Calculations on In incorporated on the B sublattice (In(B)) (3-fold site) in LaB3O6 (space group C2/c) (1 in 12) with LDA yield a calculated width of the largest electronic gap close to EF of 4.017 eV and a calculated energy separation between the highest filled and lowest empty states of 4.017 eV.
Calculations on La incorporated on the Sc sublattice (La(Sc)) in perovskite ScYO3 (12.5% La) with PBEsol yield a calculated width of the largest electronic gap close to EF of 4.084 eV and a calculated energy separation between the highest filled and lowest empty states of 4.084 eV. In the lab, ScYO3 (phase not stated) shows a band gap of 5.8 eV (film, co-sputtered on Ge).
Calculations on a neutral O interstitial in NaZr2TiF11 (space group C2/m) (30-atom cell) with HSEsol yield a calculated width of the largest electronic gap close to EF of 2.559 eV, a calculated energy separation between the highest filled and lowest empty states of 2.336 eV, a total magnetic moment per cell of 2 μB and a max. atomic spin moment ms of 0.912 μB.
With HSE06, we obtain for a neutral S vacancy (site 5 of 7) in MgZn7S7Te (space group P1) (32-atom cell) a calculated width of the largest electronic gap close to EF of 2.342 eV and a calculated energy separation between the highest filled and lowest empty states of 2.342 eV.
Calculations on Hf incorporated on the Zr sublattice (Hf(Zr)) (site 2 of 2) in Zr3Lu4O12 (space group P-1) (1 in 6) with RS-DDH yield a calculated width of the largest electronic gap close to EF of 6.505 eV and a calculated energy separation between the highest filled and lowest empty states of 6.505 eV.
Calculations on Li incorporated on the Ti sublattice (Li(Ti)) (site 1 of 2) in TiBaO3 (space group C2221) (1 in 6) with r2SCAN yield a calculated width of the largest electronic gap close to EF of 1.834 eV and a calculated energy separation between the highest filled and lowest empty states of 0.000 eV. As measured, undoped TiBaO3 (P4mm) has a band gap of 3.2 eV.
Calculations on Hg2Sb12Se7Te14 (space group P1) (close pair) with r2SCAN+D3(BJ) yield a calculated width of the largest electronic gap close to EF of 0.655 eV and a calculated energy separation between the highest filled and lowest empty states of 0.000 eV.
With HSE06, we obtain for neutral S on the P site (S(P)) in TlPS3 (space group Immm) (40-atom cell) a calculated width of the largest electronic gap close to EF of 1.344 eV, a calculated energy separation between the highest filled and lowest empty states of 1.072 eV, a total magnetic moment per cell of 1 μB and a max. atomic spin moment ms of 0.195 μB.
Calculations on Al3N2P (space group I-4m2) with BEEF-vdW yield a calculated width of the largest electronic gap close to EF of 0.298 eV and a calculated energy separation between the highest filled and lowest empty states of 0.298 eV.
Calculations on Ag incorporated on the Mg sublattice (Ag(Mg)) in CdMgTe2 (space group Pmc21) (1 in 8) with HSE06 yield a calculated width of the largest electronic gap close to EF of 2.127 eV and a calculated energy separation between the highest filled and lowest empty states of 0.000 eV.
Calculations on Mo3Se4 (space group R-3) with LDA yield a calculated width of the largest electronic gap close to EF of 1.074 eV and a calculated energy separation between the highest filled and lowest empty states of 0.000 eV. Experiment gives Mo3Se4 (R-3) a band gap of 0 eV (Chevrel phase, a metal, no gap).
Calculations on AlGaBN3 (space group Cmc21) with PBEsol yield a calculated width of the largest electronic gap close to EF of 3.503 eV and a calculated energy separation between the highest filled and lowest empty states of 3.503 eV.
With HSE12s, we obtain for Pb incorporated on the Ge sublattice (Pb(Ge)) in stannite-type HgCu2GeS4 (1 in 4) a calculated width of the largest electronic gap close to EF of 0.808 eV and a calculated energy separation between the highest filled and lowest empty states of 0.808 eV. When undoped HgCu2GeS4 (high-temperature orthorhombic, Pmn21) is measured, the band gap is 1.6 eV.
With HSE06, we obtain for Te substituting for Mo in wolframite-type MgMoO4 (space group P2/c) (25% Te) a calculated width of the largest electronic gap close to EF of 4.141 eV and a calculated energy separation between the highest filled and lowest empty states of 4.141 eV. Experiment gives undoped MgMoO4 (C2/m) a band gap of 4.97 eV (single crystal, optical absorption edge).
Calculations on Ga2In3P2Sb3 (space group C2) with HSE06 yield a calculated width of the largest electronic gap close to EF of 0.821 eV and a calculated energy separation between the highest filled and lowest empty states of 0.821 eV.
With HSE06, we obtain for Bi incorporated on the N sublattice (Bi(N)) in Mg2CaN2 (space group P-3m1) (1 in 12) a calculated width of the largest electronic gap close to EF of 1.890 eV and a calculated energy separation between the highest filled and lowest empty states of 1.890 eV. Measurements on undoped Mg2CaN2 (P-3m1) find a band gap of 3.25 eV (powder, optical reflectance).
Calculations on Co incorporated on the Ag sublattice (Co(Ag)) in CdAgLaP2 (space group P3m1) (1 in 9) with DD-r2SCANH yield a calculated width of the largest electronic gap close to EF of 1.290 eV, a calculated energy separation between the highest filled and lowest empty states of 1.290 eV, a total magnetic moment per cell of 2 μB and a max. atomic spin moment ms of 1.911 μB.
Calculations on In2AlAs3 (space group P63mc) with DD-RSH-CAM yield a calculated width of the largest electronic gap close to EF of 1.039 eV and a calculated energy separation between the highest filled and lowest empty states of 1.039 eV.
With HSEsol, we obtain for Lu incorporated on the Sn sublattice (Lu(Sn)) (site 1 of 2) in SnS2 (space group R-3m) (1 in 12) a calculated width of the largest electronic gap close to EF of 1.722 eV, a calculated energy separation between the highest filled and lowest empty states of 0.000 eV, a total magnetic moment per cell of 1 μB and a max. atomic spin moment ms of 0.123 μB. In experiments on undoped SnS2 (2H), the band gap is 2.18 eV.
With DSH, we obtain for Ba5P4 (space group Cmce) a calculated width of the largest electronic gap close to EF of 1.720 eV and a calculated energy separation between the highest filled and lowest empty states of 1.720 eV.
Calculations on Ga2S2Te (space group I41md) with HSE06 yield a calculated width of the largest electronic gap close to EF of 3.064 eV and a calculated energy separation between the highest filled and lowest empty states of 3.064 eV.
Calculations on a neutral P vacancy (V(P)) (next to 4 Ga) in Ga3In2P5 (space group I-4m2) (30-atom cell) with r2SCAN yield a calculated width of the largest electronic gap close to EF of 0.799 eV and a calculated energy separation between the highest filled and lowest empty states of 0.000 eV. When Ga0.6In0.4P (alloy, F-43m) is measured, the optical gap is 1.85 eV (approximate, 3.5-4 nm film made by ion implantation on GaP(111), optical absorption).
Calculations on a neutral Cl vacancy (V(Cl)) in In2CuSe3Cl (space group P1) (35-atom cell) with RS-DDH yield a calculated width of the largest electronic gap close to EF of 1.371 eV, a calculated energy separation between the highest filled and lowest empty states of 0.379 eV, a total magnetic moment per cell of 1 μB and a max. atomic spin moment ms of 0.261 μB.
Calculations on MgPb2Se3 (space group P-3m1) with LDA yield a calculated width of the largest electronic gap close to EF of 0.455 eV and a calculated energy separation between the highest filled and lowest empty states of 0.455 eV.
With r2SCAN, we obtain for V2SrBa2O8 (space group R-3m) a calculated width of the largest electronic gap close to EF of 4.130 eV and a calculated energy separation between the highest filled and lowest empty states of 4.130 eV.
With vdW-DF-cx, we obtain for Lu incorporated on the Hf sublattice (Lu(Hf)) in HfSe3 (space group P21/m) (1 in 8) a calculated width of the largest electronic gap close to EF of 0.265 eV and a calculated energy separation between the highest filled and lowest empty states of 0.000 eV. As measured, undoped HfSe3 (P21/m) has a band gap of 1.02 eV.
Calculations on a neutral interstitial O atom (O(i)) in Sn2SrTe3 (space group P-3m1) (24-atom cell) with PBEsol yield a calculated width of the largest electronic gap close to EF of 0.361 eV and a calculated energy separation between the highest filled and lowest empty states of 0.361 eV.
Calculations on SnGe2Si3N8 (space group Imm2) with vdW-DF3-opt2 yield a calculated width of the largest electronic gap close to EF of 2.180 eV and a calculated energy separation between the highest filled and lowest empty states of 2.180 eV.
Calculations on a neutral Te-on-Se antisite (site 2 of 3) in Ga8TeSe3S4 (space group Pm) (32-atom cell) with HSE06+D3(BJ) yield a calculated width of the largest electronic gap close to EF of 1.837 eV and a calculated energy separation between the highest filled and lowest empty states of 1.837 eV.
With PBEsol, we obtain for wurtzite BeO a calculated width of the largest electronic gap close to EF of 7.508 eV and a calculated energy separation between the highest filled and lowest empty states of 7.508 eV. Experiment gives it a band gap of 10.6 eV.
Calculations on P substituting for O (site 2 of 4) in ScTaO4 (space group Pmn21) (1 in 16) with r2SCAN yield a calculated width of the largest electronic gap close to EF of 1.327 eV and a calculated energy separation between the highest filled and lowest empty states of 1.327 eV.
With BEEF-vdW, we obtain for Ga substituting for Si (site 1 of 3) in ZrTi2Pt3Si3 (space group P3m1) (1 in 12) a calculated width of the largest electronic gap close to EF of 0.925 eV and a calculated energy separation between the highest filled and lowest empty states of 0.000 eV.